Computed values

We ran HSE06+D3(BJ) on NbW3S3Se5 (space group P3m1) and found that its density of states within about 0.4 eV of the Fermi level is 0.204 states/eV per atom.

When Al3Cu3SeS5 (space group P31m) is calculated with r²SCAN+D3(BJ), the electron effective mass is 0.32 electron masses.

We ran vdW-DF2 on Mo4Se5Te3 (space group P3m1) (remark: doubtful: it includes the strain energy of another functional's geometry) and found that its formation energy is -0.2 eV per atom.

When NbSn₂PtS₈ (space group No. 10) is calculated with r²SCAN+D3(BJ), the volume is 22 Å³ per atom.

We ran WC on NaRuFeP₂ (space group No. 5) and found that its density of states within about 0.4 eV of the Fermi level is 0.526 states/eV per atom.

When unstrained CuZn (Pm-3m) is measured, the volume is 12.77 Å³/atom (diffraction). We ran PET-OMAD-S (machine-learned potential) on beta-brass (CuZn) (space group Pm-3m) (+1.5% biaxial strain in the (111) plane) and found that its volume is 13 Å³ per atom.

When ordered Sr₀.₅Ca₀.₅PbTe₂ (space group No. 10) is calculated with HSEsol, the calculated band gap is 2.0 eV.

We ran GGA-PBEsol on PdPt₃Ga₈ (space group No. 221) and found that its volume is 17 Å³ per atom.

When Au6InSn (space group Pmmm) is calculated with GGA-PBEsol, the volume is 19 Å³ per atom.

When WMo₄Si₃ (space group No. 140) is calculated with GGA-PBEsol, the volume is 14 Å³ per atom.

When PdPt₃Se₈ (space group No. 148) (+2.4% biaxial strain in the (0001) plane) is calculated with HSE (remark: doubtful: the cells may differ in a second way, such as a distortion that only some of them made, so their differences needn't come from the stated change), the density of states within about 0.4 eV of the Fermi level is 0.435 states/eV per atom, the energy relative to the unstrained cell is 3.535 meV/atom and the mean in-plane stress, positive in tension is 1.121 GPa.

We ran r²SCAN on RaIrPdSe₆ (space group No. 187) (remark: doubtful: the cell's symmetry or starting geometry may have kept it from a lower structure) and found that its density of states within about 0.2 eV of the Fermi level is 0.499 states/eV per atom.

We ran TM on MoSi₂C₃ (space group No. 36) (remark: doubtful: it includes the strain energy of another functional's geometry) and found that its formation energy is 0.1 eV per atom.

When RePtS₃Se (space group No. 156) is calculated with r²SCAN+rVV10, the density of states within about 0.2 eV of the Fermi level is 0.420 states/eV per atom, the spin polarisation near the Fermi level is 83.08 % and the largest spin moment on one atom is 0.730 μB.

When C4H7BrINS2 (space group Cc) (at 6 GPa) is calculated with HSE06+D3(BJ), the calculated band gap is 3.4 eV.

We ran WC on RaCaScBiO₆ (space group No. 216) (remark: doubtful) and found that its hole mass (harmonic mean over directions) is 1.203 m_e.